Computed values

## Fe$_{2}$Sb$_{2}$TaV in No. 6
r2SCAN results
m$_{e}$*: 0.51 m₀

## roquesite (CuInS$_{2}$)
r2SCAN results
m$_{e}$*: 0.10 m₀
observed: electron mass = 0.16 m_e

## NaO$_{4}$VZn in No. 82
r2SCAN results
m$_{e}$*: 1.90 m₀

## Ag$_{2}$F$_{6}$NiSr in No. 14
r2SCAN+U results
m$_{e}$*: 0.51 m₀

## AgBaNdS$_{3}$ in No. 63
r2SCAN+rVV10 results
m$_{e}$*: 0.71 m₀

## Ca$_{3}$(SO$_{4}$)$_{3}$·2H$_{2}$O in No. 5
r2SCAN results
m$_{e}$*: 0.57 m₀

## Sr3Al3N5 in P-1
r2SCAN results
m$_{e}$*: 0.35 m₀

## FTeTl$_{2}$ in No. 12
r2SCAN+rVV10 results
m$_{e}$*: 0.56 m₀

## RbZn4Sb3O12 in R3
r2SCAN results
m$_{e}$*: 0.29 m₀

## AsMgNa in No. 129
r2SCAN results
m$_{e}$*: 0.17 m₀

## CoKN$_{3}$Np in No. 2
r2SCAN results
m$_{e}$*: 1.20 m₀

## C$_{8}$H$_{14}$N$_{2}$O$_{9}$Sr in No. 15
r2SCAN+rVV10 results
m$_{e}$*: 12.00 m₀

## CaCdF$_{6}$Sr in No. 163
r2SCAN results
m$_{e}$*: 0.61 m₀

## Cu$_{2}$DyGaO$_{7}$Sr$_{2}$ in No. 46
r2SCAN results
m$_{e}$*: 1.00 m₀

## LaCuTeS in P21/c
r2SCAN results
m$_{e}$*: 0.47 m₀

## AuS$_{3}$SnTl in No. 11
r2SCAN+rVV10 results
m$_{e}$*: 0.60 m₀

## K3NaRe2O9 in P63/mmc
r2SCAN results
m$_{e}$*: 3.10 m₀

## C1 Na1 O5 Pu1 in P6<sub>3</sub>/mmc
r2SCAN results
m$_{e}$*: 9.60 m₀

## O$_{12}$P$_{3}$V$_{2}$ in No. 14
r2SCAN+U results
m$_{e}$*: 15.00 m₀

## CaFH in No. 216
r2SCAN results
m$_{e}$*: 3.10 m₀

## Ac$_{2}$FeO$_{6}$Rh in No. 14
r2SCAN+U results
m$_{e}$*: 1.90 m₀

## NaAgZrS3 in P21/m
r2SCAN results
m$_{e}$*: 1.60 m₀

## NpRb$_{3}$S$_{8}$Sc$_{3}$ in No. 166
r2SCAN+rVV10 results
m$_{e}$*: 3.60 m₀

## KLiTe$_{3}$Ti in No. 11
r2SCAN+rVV10 results
m$_{e}$*: 1.00 m₀